Computed values

Q: What does DFT-r2SCAN give for AgVZr [P4/nmm]?
A: The formation energy is 0.00 eV atom⁻¹.

Task: estimate the DFT (LDA) result for ZrPd2Au [I4/mmm].
Answer: formation energy -0.78 eV atom⁻¹

Task: estimate the DFT (LDA) result for Cr2Fe [Cmcm] (remark: doubtful: it includes the strain energy of another functional's geometry).
Answer: formation energy 0.11 eV atom⁻¹

Task: estimate the DFT-PBEsol result for K3Fr2Cl5 [C2/m].
Answer: formation energy -1.95 eV atom⁻¹

Task: estimate the DFT-HSE06 result for LiMg3Zn6Al2 [R3m].
Answer: formation energy -0.10 eV atom⁻¹

Q: What does DFT (LDA) give for Sn2Co2Sr [I4/mmm]?
A: The formation energy is -0.27 eV atom⁻¹.

Task: estimate the DFT-PBEsol result for Ta3NaCs2O9 [P-3m1].
Answer: formation energy -2.54 eV atom⁻¹

Task: estimate the AM05 result for chalcopyrite copper gallium disulfide.
Answer: formation energy -0.56 eV atom⁻¹

Task: estimate the DFT-r2SCAN result for ZrNbSi2Sb2 [P4mm].
Answer: formation energy -0.54 eV atom⁻¹

Q: What does revTPSS give for A15 IrNb3 (remark: doubtful: it includes the strain energy of another functional's geometry)?
A: The formation energy is -0.38 eV atom⁻¹.

Task: estimate the DFT-r2SCAN result for MoNbV2C3 [R3m].
Answer: formation energy -0.41 eV atom⁻¹

Task: estimate the r2SCAN-L result for Ir2BaBAs [I4mm].
Answer: formation energy -0.62 eV atom⁻¹

Task: estimate the DFT (LDA) result for PtNb2Ti [Ama2].
Answer: formation energy -0.56 eV atom⁻¹

Q: What does DFT-r2SCAN give for Al2MoTi3 [P-3m1]?
A: The formation energy is -0.43 eV atom⁻¹.

Q: What does rVV10 give for Sr2MnI6 [P-31m]?
A: The formation energy is -1.59 eV atom⁻¹.

Task: estimate the r2SCAN+D3(BJ)-ATM result for hafnium orthosilicate [P4/nbm].
Answer: formation energy -3.35 eV atom⁻¹
When HfSiO4 (I41/amd) is measured, the formation enthalpy is -2050 kJ/mol, or -3.542 eV/atom (powder, 298 K, drop solution calorimetry).

Q: What does RPA@r2SCAN give for Heusler InPt2Sc?
A: The formation energy is -0.99 eV atom⁻¹.

Q: What does DFT-HSE06 give for Y3GeTe2 [P-3m1] (remark: doubtful: it includes the strain energy of another functional's geometry)?
A: The formation energy is -1.47 eV atom⁻¹.

Task: estimate the PET-OMat-S (machine-learned potential) result for Ga6PAs3Sb2 [P-4m2].
Answer: formation energy -0.25 eV atom⁻¹

Q: What does optB86b-vdW give for CoSr3O6 [C2/m] (remark: doubtful: it includes the strain energy of another functional's geometry)?
A: The formation energy is -2.13 eV atom⁻¹.

Q: What does DFT-PBEsol give for Ga2Li2SeSTe2 [P1]?
A: The formation energy is -0.76 eV atom⁻¹.

Task: estimate the DFT-PBEsol result for Al3Cu2Mn [Cmmm].
Answer: formation energy -0.23 eV atom⁻¹

Task: estimate the DFT-HSE06 result for Al2Co3Mo3 [R32].
Answer: formation energy 0.26 eV atom⁻¹

Task: estimate the PET-OMAD-S (machine-learned potential) result for Ga4Pt3Ba [P4/mmm].
Answer: formation energy -0.67 eV atom⁻¹

Task: estimate the BEEF-vdW result for ZnCo4Zr3 [R-3m] (remark: doubtful: it includes the strain energy of another functional's geometry).
Answer: formation energy -0.30 eV atom⁻¹

Q: What does MACE-MPA-0 (machine-learned potential) give for TiTa2Cr [P4/mmm]?
A: The formation energy is 0.03 eV atom⁻¹.

Q: What does DFT-HSE06 give for BiCs4AsSb4 [Fmm2]?
A: The formation energy is -0.42 eV atom⁻¹.

Q: What does BEEF-vdW give for GaAuNi2 [Fm-3m]?
A: The formation energy is -0.15 eV atom⁻¹.

Q: What does RPA@r2SCAN give for TiPtSi [F-43m]?
A: The formation energy is -0.92 eV atom⁻¹.

Task: estimate the rVV10 result for V3WS6Te2 [P3m1].
Answer: formation energy -0.71 eV atom⁻¹

Q: What does PET-OMat-S (machine-learned potential) give for NaZnP [P63/mmc]?
A: The formation energy is -0.43 eV atom⁻¹.

Task: estimate the DFT-r2SCAN result for AlIrBe4 [F-43m].
Answer: formation energy -0.64 eV atom⁻¹